AM05 run on body-centered cubic Au finished: volume per atom = 17.2 Å³ per atom; vs expt.: Au (Fm-3m): volume = 16.96 Å³/atom (diffraction)
PBEsol run on monoclinic Au3Pd2Sn (C2/m), with the lattice vectors of Au3In2Sn finished: calculated electronic band gap = 0.00 eV
PBEsol run on MgZnAsF (P3m1) finished: a-axis lattice constant = 4.565 Å, c = 4.501 Å, calculated density = 3.753 g/cm3, mean distance to the closest neighbouring atom = 2.149 Å, min. F–1NN distance = 2.050 Å, longest F–neighbour distance in the first coordination sphere = 2.050 Å
PBEsol run on trigonal AlGaAs2 (P3m1) finished: calculated density = 4.488 g/cm3, mean distance to the closest neighbouring atom = 2.453 Å, a-axis lattice constant = 4.000 Å, c = 6.584 Å, average distance from the As site to its 4 nearest neighbors = 2.456 Å
r2SCAN run on trigonal W4SSe7 (P3m1), +2.4% biaxial strain parallel to (0001) finished: hole effective mass (harmonic mean over directions) = 0.773 m_0
MACE-MPA-0 (machine-learned potential) run on trigonal TaNb2C3 (P-3m1), +0.8% biaxial strain parallel to (0001) finished: strain-induced change in total energy = 2.578 meV per atom, average of the two in-plane principal stresses (tension taken as positive) = 4.516 GPa
PBE run on TiGeSi (P2) finished: density of states within about 0.4 eV of the Fermi energy = 0.377 states/eV per atom
SevenNet-l3i5 (machine-learned potential) run on beta-Lu2Si2O7 finished: bulk modulus K = 152 GPa
r2SCAN run on rhombohedral Ti3V2N5 (R-3m), external pressure of 20 GPa finished: volume per atom = 8.7 Å³ per atom
PBEsol run on hexagonal TiCrAlC (P63mc) finished: a-axis lattice constant = 2.915 Å, c = 13.09 Å, calculated density = 4.785 g/cm3, mean distance to the closest neighbouring atom = 2.160 Å
PBE+SOC run on RbKH2 (P4/mmm) finished: ΔE_f = -0.30 eV/atom
r2SCAN run on monoclinic Sn2SiGeS4Se4 (C2) finished: ΔE_f = -0.46 eV/atom